DFT results

rhombohedral KTe₂V in #160 / r²SCAN / D(E) averaged from about 0.2 eV below to about 0.2 eV above EF: 0.816 states/eV per atom / avg. Fermi velocity vF: 1.466 10⁵ m/s / spin polarisation in the vicinity of the Fermi level: 93.87 % / largest on-site spin moment: 2.210 μB
hexagonal Ge₃Hf₅ in #193 / r²SCAN / cell volume per atom: 18.9 A^3/atom
cubic Mn₂SnW in #225 / GGA-PBE / a-axis length: 6.093 Å / density: 12.11 g/cm³ / mean distance to the closest neighbouring atom: 2.638 Å; vs measured: a = 6.317 Å (diffraction)
tetragonal ordered Ge₀.₁Si₀.₉ in #119 / LDA / formation energy: 0.00 eV atom⁻¹
TiSnS3Se in P3m1, +1.6% biaxial strain in the (0001) plane / PBE+D3(BJ) / lattice strain perpendicular to the (0001) planes: -1.188 %
WNbSb2 in P-6m2 / rSCAN / cell volume per atom: 20.4 A^3/atom
monoclinic Ni₃PdSi₄ in #6, (100) in-plane biaxial strain of +2.25%, no out-of-plane cell relaxation / GGA-PBE / mean distance to the closest neighbouring atom: 2.349 Å / minimum first-shell distance around Si: 2.283 Å / maximum first-shell Si–neighbour separation r_max: 2.816 Å
Al2InGaS6 in P-6m2 / MACE-MPA-0 (machine-learned potential) / cell volume per atom: 21.0 A^3/atom
antimony trisulfide, two-dimensional crystal, +2% in-plane uniaxial strain perpendicular to the shortest lattice vector, other dimensions fixed / LDA / ΔE vs. the undeformed cell: 0.633 meV per atom / 2D uniaxial stress σ (positive in tension): 0.258 N/m
tetragonal ordered Ta₁.₅Nb₀.₅O₅ in #99 / GGA-PBEsol / cell volume per atom: 18.8 A^3/atom
orthorhombic AuBiCl₄ in #65, pressure: 3 GPa / PBE+D3(BJ) / a-axis length: 8.684 Å / cell length b: 9.203 Å / cell length c: 3.963 Å / density: 5.744 g/cm³ / mean distance to the closest neighbouring atom: 2.648 Å / minimum first-shell distance around Au: 2.599 Å
rhombohedral Co₂NiRu₂ in #160, lattice parameters set to Fe₂Co₂Ni values / r²SCAN / computed E_gap: 0.00 eV
monoclinic CuF₇MnSr in #5 / r²SCAN / computed Eg sampled on the k-grid (possibly larger than the full-zone gap, set to 0 when less than 0.1 eV): 1.04 eV
rhombohedral AlCu in #166 / r²SCAN / density: 5.644 g/cm³ / mean distance to the closest neighbouring atom: 2.585 Å / a-axis length: 2.744 Å / cell length c: 12.26 Å / mean bond length between the Cu site and its 6 nearest neighbours: 2.585 Å; vs measured: AlCu (body-centered orthorhombic): density = 5.13 g/cm³
Ti3Co3GeSi2 in P-62m / SevenNet-l3i5 (machine-learned potential) / B0: 156 GPa
Sn2SbTaO6 in Pmm2 / rev-vdW-DF2 / formation energy: -1.81 eV atom⁻¹